First-principles data

According to HSE06, Cs2SrMgBr6 in Fm-3m has a computed E_gap of 5.22 eV.
At the PBEsol level, Br6 Ge1 Pb1 Tl2 in R3 shows a computed E_gap of 1.58 eV.
At the GW (G0W0 from r2SCAN) level, Ir1 Na1 S2 in R3m shows a computed E_gap of 1.77 eV.
According to HSE06, ordered In0.5Al0.5BN2 in Pm (-2.25% uniaxial strain along [001], other dimensions held) has a computed E_gap of 3.74 eV.
At the r2SCAN+SOC level, ordered CsK1.5Na0.5H2F in C2 (+0.5% biaxial strain in the (001) plane) shows a computed E_gap of 3.54 eV.
At the HSE06 level, Cl4 Cs1 Ge1 Rb1 in I4mm (+2% uniaxial strain along [110], other dimensions held) shows a computed E_gap of 2.38 eV.
At the HSE12s level, F4 N2 Ta1 in P-1 (+3% uniaxial strain along [001], other dimensions held) shows a computed E_gap of 0.00 eV.
At the HSE06 level, ordered CsYMg0.5Zn0.5Se3 in Amm2 shows a computed E_gap of 3.26 eV.
Measurements on Ag2 Ge1 S3 (Cmc21) find a band gap of 1.98 eV (optical absorption edge). At the HSE06 level, Ag2 Ge1 S3 in Imm2 shows a computed E_gap of 0.83 eV.
At the optB88-vdW level, LaAu3Cu2 in P6/mmm shows a computed E_gap of 0.00 eV.
At the DSH level, H2 Pt1 Sr1 in R-3m shows a computed E_gap of 2.15 eV.
According to RS-DDH+SOC, TeSe3O12 in P2 (+3% shear strain between [001] and [010]) has a computed E_gap of 3.37 eV.